## tetragonal LaTiRh2Zn intermetallic (I-4m2)
DFT-r2SCAN results
volume: 18.9 Å³ per atom

## K2Ca2BiAs (P4mm), +1.5% biaxial strain in the (001) plane
DFT (LDA) results
volume: 35.0 Å³ per atom

## PdSe2 (P21/c), +2% biaxial strain in the (001) plane
DFT (LDA) results
volume: 20.0 Å³ per atom
lab value: unstrained PdSe2 (Pbca): volume 21.20 Å³/atom (diffraction)

## cubic Mo6IrPt intermetallic (Pm-3)
r2SCAN-L results
volume: 15.6 Å³ per atom

## orthorhombic lanthanum sulfide LaS2 (Pma2)
MACE-MPA-0 (machine-learned potential) results
volume: 23.0 Å³ per atom
lab value: LaS2 (Pnma): volume 22.93 Å³/atom (diffraction)

## tetragonal K2CaCdBi2 intermetallic (P-4m2)
DFT (LDA) results
volume: 33.4 Å³ per atom

## orthorhombic ZnAsInS4 (Imma)
DFT-PBEsol results
volume: 20.6 Å³ per atom

## trigonal ordered K0.5Li0.5BeSb (P-3m1)
DFT-r2SCAN results
volume: 22.1 Å³ per atom